Simulation summary

Zr3Rh2 (No. 186) by DFT (r2SCAN) => formation energy per atom -0.6 eV/atom
Rb3LuGe3O9 (Pnma) by DFT (r2SCAN) => formation energy per atom -2.2 eV/atom
NaSnVO4 (No. 63) by r2SCAN+rVV10 => formation energy per atom -2.2 eV/atom
SrBiO2I (No. 63) by DFT (r2SCAN) => formation energy per atom -2.0 eV/atom
NaAlSiO4 (No. 9) by hybrid DFT (HSE06) => formation energy per atom -2.9 eV/atom [expt.: NaAlSiO4 (phase not stated): formation enthalpy -2092.8 kJ/mol (298 K)]
BaCdTe2 (No. 36) by vdW-DF-cx => formation energy per atom -1.1 eV/atom
α-Zn2V2O7 by r2SCAN+rVV10 => formation energy per atom -2.3 eV/atom
CuAu-ordered CuGaS2 (No. 115), non-spin-polarized by hybrid DFT (HSE06) => formation energy per atom -0.7 eV/atom
LuHSe (No. 187) by DFT (r2SCAN) => formation energy per atom -1.5 eV/atom
PdSiSe (No. 29) by DFT (PBEsol) => formation energy per atom -0.5 eV/atom
Ca5Hg3O4Br8 (No. 6) by r2SCAN+rVV10 => formation energy per atom -1.9 eV/atom
KCa2YO4 (No. 65) by r2SCAN+rVV10 => formation energy per atom -3.1 eV/atom
SrAs3 (No. 12) by r2SCAN+rVV10 => formation energy per atom -0.7 eV/atom
PbBeO2 (No. 20) by DFT (r2SCAN) => formation energy per atom -1.8 eV/atom
Pt3Al5Si (No. 129) by DFT (r2SCAN) => formation energy per atom -0.9 eV/atom
Al2TeO6 (P-31m) by DFT (r2SCAN) => formation energy per atom -2.3 eV/atom
TlPbTeI (Cmc21) by r2SCAN+rVV10 => formation energy per atom -0.6 eV/atom
LuCl3 (No. 194) by rev-vdW-DF2 => formation energy per atom -2.3 eV/atom [expt.: LuCl3 (C2/m): formation enthalpy -226 kcal/mol (298 K, critical evaluation of experiments)]
Be(N3)Br (No. 14) by DFT (r2SCAN) => formation energy per atom -0.3 eV/atom
Ru2B3 (No. 166) by DFT (r2SCAN) => formation energy per atom -0.3 eV/atom
LuPO4 (P6222) by DFT (r2SCAN) => formation energy per atom -3.2 eV/atom [expt.: LuPO4 (I41/amd): formation enthalpy -1956 kJ/mol (powder, 298.15 K, oxide-melt solution calorimetry)]
Ra3Au (No. 167) by DFT (r2SCAN) => formation energy per atom -0.4 eV/atom
LiSnAsTe (No. 29) by DFT (r2SCAN) => formation energy per atom -0.5 eV/atom
CaSO4 (No. 23) by PBE0 => formation energy per atom -2.3 eV/atom [expt.: CaSO4 (insoluble anhydrite, Cmcm): formation enthalpy -1434.1 kJ/mol (298.15 K)]